First-principles data

defect chalcopyrite CdGa2S4 (I-4, no. 82) by DFT-HSE06 => mean atomic volume 23 Å³ per atom; vs observed: volume 22.37 Å³/atom (diffraction)